[r2SCAN meta-GGA] Fe₉Mo₂Hf in R3̄m: G-modulus = 98.2 GPa, Young's modulus E = 250 GPa, Poisson's ratio = 0.27, volumetric mass density = 9.15 g/cm3, incompressibility K = 184 GPa, Ranganathan–Ostoja-Starzewski anisotropy index = 0.07
[r2SCAN meta-GGA] Na₆Ge₂S₇ in C2/c: G-modulus = 13.1 GPa, Young's modulus E = 33.6 GPa, Poisson's ratio = 0.29, volumetric mass density = 2.44 g/cm3, incompressibility K = 26.1 GPa, Ranganathan–Ostoja-Starzewski anisotropy index = 0.64
[r²SCAN+U] Ti₂Ni₂SrO₇ in Fmm2: G-modulus = 68.8 GPa, Young's modulus E = 178 GPa, Poisson's ratio = 0.29, volumetric mass density = 5.18 g/cm3, incompressibility K = 142 GPa, Ranganathan–Ostoja-Starzewski anisotropy index = 0.98
[r2SCAN meta-GGA] Ir₃BaGe₂ in P6/mmm: G-modulus = 86.2 GPa, Young's modulus E = 220 GPa, Poisson's ratio = 0.28, volumetric mass density = 12.9 g/cm3, incompressibility K = 162 GPa, Ranganathan–Ostoja-Starzewski anisotropy index = 0.08
[r2SCAN meta-GGA] AuRuP₂O₈ in P1̄: G-modulus = 36.0 GPa, Young's modulus E = 91.4 GPa, Poisson's ratio = 0.27, volumetric mass density = 5.28 g/cm3, incompressibility K = 49.9 GPa, Ranganathan–Ostoja-Starzewski anisotropy index = 2.4
[r2SCAN meta-GGA] AlGa₂CuY in I4̄m2: G-modulus = 64.1 GPa, Young's modulus E = 157 GPa, Poisson's ratio = 0.23, volumetric mass density = 6.03 g/cm3, incompressibility K = 96.1 GPa, Ranganathan–Ostoja-Starzewski anisotropy index = 0.04
[r2SCAN meta-GGA] Rh₂YBa₃O₉ in P3̄m1: G-modulus = 75.5 GPa, Young's modulus E = 194 GPa, Poisson's ratio = 0.29, volumetric mass density = 6.78 g/cm3, incompressibility K = 153 GPa, Ranganathan–Ostoja-Starzewski anisotropy index = 0.00
[r2SCAN meta-GGA] YRh2 in Fd-3m: G-modulus = 65.9 GPa, Young's modulus E = 175 GPa, Poisson's ratio = 0.33, volumetric mass density = 9.28 g/cm3, incompressibility K = 167 GPa, Ranganathan–Ostoja-Starzewski anisotropy index = 0.36
[r2SCAN meta-GGA] SnCr₈Cu₃S₁₆ in R3m: G-modulus = 38.7 GPa, Young's modulus E = 102 GPa, Poisson's ratio = 0.32, volumetric mass density = 4.14 g/cm3, incompressibility K = 93.3 GPa, Ranganathan–Ostoja-Starzewski anisotropy index = 0.15
[r2SCAN meta-GGA] Al₂Au₅Ag in Immm: G-modulus = 22.9 GPa, Young's modulus E = 64.6 GPa, Poisson's ratio = 0.41, volumetric mass density = 13.9 g/cm3, incompressibility K = 106 GPa, Ranganathan–Ostoja-Starzewski anisotropy index = 0.99
[r2SCAN meta-GGA] Mg4Ir7Ge6 in Im-3m: G-modulus = 83.2 GPa, Young's modulus E = 216 GPa, Poisson's ratio = 0.30, volumetric mass density = 11.8 g/cm3, incompressibility K = 178 GPa, Ranganathan–Ostoja-Starzewski anisotropy index = 0.16
[r²SCAN+rVV10] AuLaTe₂ in Pbcm: G-modulus = 20.6 GPa, Young's modulus E = 54.4 GPa, Poisson's ratio = 0.32, volumetric mass density = 8.41 g/cm3, incompressibility K = 49.2 GPa, Ranganathan–Ostoja-Starzewski anisotropy index = 0.60
[r2SCAN meta-GGA] Ga₂PtRuLa in P4/nmm: G-modulus = 28.5 GPa, Young's modulus E = 79.2 GPa, Poisson's ratio = 0.39, volumetric mass density = 9.86 g/cm3, incompressibility K = 122 GPa, Ranganathan–Ostoja-Starzewski anisotropy index = 0.24
[r2SCAN meta-GGA] AuGe₂ in Pnnm: G-modulus = 24.2 GPa, Young's modulus E = 66.3 GPa, Poisson's ratio = 0.37, volumetric mass density = 9.53 g/cm3, incompressibility K = 72.3 GPa, Ranganathan–Ostoja-Starzewski anisotropy index = 30
[r2SCAN meta-GGA] UAsP in P4/nmm: G-modulus = 64.3 GPa, Young's modulus E = 155 GPa, Poisson's ratio = 0.21, volumetric mass density = 9.22 g/cm3, incompressibility K = 86.4 GPa, Ranganathan–Ostoja-Starzewski anisotropy index = 0.25
[r2SCAN meta-GGA] ZnCa₂SrBa in P4/mmm: G-modulus = 9.7 GPa, Young's modulus E = 24.6 GPa, Poisson's ratio = 0.26, volumetric mass density = 2.71 g/cm3, incompressibility K = 17.2 GPa, Ranganathan–Ostoja-Starzewski anisotropy index = 0.10
[r2SCAN meta-GGA] alpha-ThSi2-type LaSi₂ in I4₁/amd: G-modulus = 42.0 GPa, Young's modulus E = 108 GPa, Poisson's ratio = 0.28, volumetric mass density = 4.94 g/cm3, incompressibility K = 79.9 GPa, Ranganathan–Ostoja-Starzewski anisotropy index = 0.12 [measured: density 5.1 g/cm³]
[r2SCAN meta-GGA] ErPdSn in P-62m: G-modulus = 48.5 GPa, Young's modulus E = 126 GPa, Poisson's ratio = 0.30, volumetric mass density = 10.3 g/cm3, incompressibility K = 107 GPa, Ranganathan–Ostoja-Starzewski anisotropy index = 0.49
[r2SCAN meta-GGA] Pt₃LaAs in P4/nmm: G-modulus = 60.7 GPa, Young's modulus E = 161 GPa, Poisson's ratio = 0.32, volumetric mass density = 13.7 g/cm3, incompressibility K = 151 GPa, Ranganathan–Ostoja-Starzewski anisotropy index = 0.04
[r2SCAN meta-GGA] Zr3N4 in R-3m: G-modulus = 77.3 GPa, Young's modulus E = 207 GPa, Poisson's ratio = 0.34, volumetric mass density = 6.35 g/cm3, incompressibility K = 208 GPa, Ranganathan–Ostoja-Starzewski anisotropy index = 5.0 [measured: Zr3N4 (I-43d): bulk modulus 213 GPa (equation of state); Zr3N4 (Pnma): Young's modulus 171.5 GPa (film, mean of five paired hardness and modulus readings); Zr3N4 (phase not stated): density 5.9 g/cm³]
[r2SCAN meta-GGA] AlLiNa₂P₂ in Cmce: G-modulus = 30.8 GPa, Young's modulus E = 74.8 GPa, Poisson's ratio = 0.21, volumetric mass density = 2.09 g/cm3, incompressibility K = 43.5 GPa, Ranganathan–Ostoja-Starzewski anisotropy index = 0.29
[r2SCAN meta-GGA] AgRh₃Mg₄ in R3̄m: G-modulus = 56.2 GPa, Young's modulus E = 145 GPa, Poisson's ratio = 0.29, volumetric mass density = 6.96 g/cm3, incompressibility K = 113 GPa, Ranganathan–Ostoja-Starzewski anisotropy index = 0.40
[r2SCAN meta-GGA] PbAu₂Ca₂ in P4/mbm: G-modulus = 22.5 GPa, Young's modulus E = 59.3 GPa, Poisson's ratio = 0.32, volumetric mass density = 9.09 g/cm3, incompressibility K = 54.2 GPa, Ranganathan–Ostoja-Starzewski anisotropy index = 0.46
[r2SCAN meta-GGA] Pt₃Ni₇ in Pmm2: G-modulus = 88.3 GPa, Young's modulus E = 234 GPa, Poisson's ratio = 0.32, volumetric mass density = 13.6 g/cm3, incompressibility K = 221 GPa, Ranganathan–Ostoja-Starzewski anisotropy index = 1.2
[r²SCAN+rVV10] C2H8NCl in P21/m: G-modulus = 8.1 GPa, Young's modulus E = 20.6 GPa, Poisson's ratio = 0.28, volumetric mass density = 1.32 g/cm3, incompressibility K = 14.8 GPa, Ranganathan–Ostoja-Starzewski anisotropy index = 0.49
[r2SCAN meta-GGA] Mg2Rh2Ga3 in C2/m: G-modulus = 42.6 GPa, Young's modulus E = 111 GPa, Poisson's ratio = 0.31, volumetric mass density = 6.63 g/cm3, incompressibility K = 91.4 GPa, Ranganathan–Ostoja-Starzewski anisotropy index = 1.4
[r2SCAN meta-GGA] In₁₂CuCa₄ in Im3̄m: G-modulus = 23.0 GPa, Young's modulus E = 59.2 GPa, Poisson's ratio = 0.29, volumetric mass density = 6.26 g/cm3, incompressibility K = 46.7 GPa, Ranganathan–Ostoja-Starzewski anisotropy index = 0.01
[r2SCAN meta-GGA] HfRh₂Ge in I4/mmm: G-modulus = 56.7 GPa, Young's modulus E = 156 GPa, Poisson's ratio = 0.38, volumetric mass density = 12.4 g/cm3, incompressibility K = 210 GPa, Ranganathan–Ostoja-Starzewski anisotropy index = 3.4
[r2SCAN meta-GGA] Ir₇Sc₃Si₄ in C2/m: G-modulus = 101 GPa, Young's modulus E = 263 GPa, Poisson's ratio = 0.31, volumetric mass density = 12.4 g/cm3, incompressibility K = 225 GPa, Ranganathan–Ostoja-Starzewski anisotropy index = 0.27
[r2SCAN meta-GGA] Al₂ZrSi in I4/mmm: G-modulus = 77.9 GPa, Young's modulus E = 192 GPa, Poisson's ratio = 0.23, volumetric mass density = 4.32 g/cm3, incompressibility K = 117 GPa, Ranganathan–Ostoja-Starzewski anisotropy index = 0.75
[r2SCAN meta-GGA] LaAuGa4 in P21/m: G-modulus = 30.9 GPa, Young's modulus E = 81.8 GPa, Poisson's ratio = 0.32, volumetric mass density = 8.45 g/cm3, incompressibility K = 76.1 GPa, Ranganathan–Ostoja-Starzewski anisotropy index = 0.72
[r2SCAN meta-GGA] Ca2YZn6 in P6/mmm: G-modulus = 23.7 GPa, Young's modulus E = 62.0 GPa, Poisson's ratio = 0.31, volumetric mass density = 4.97 g/cm3, incompressibility K = 48.9 GPa, Ranganathan–Ostoja-Starzewski anisotropy index = 1.3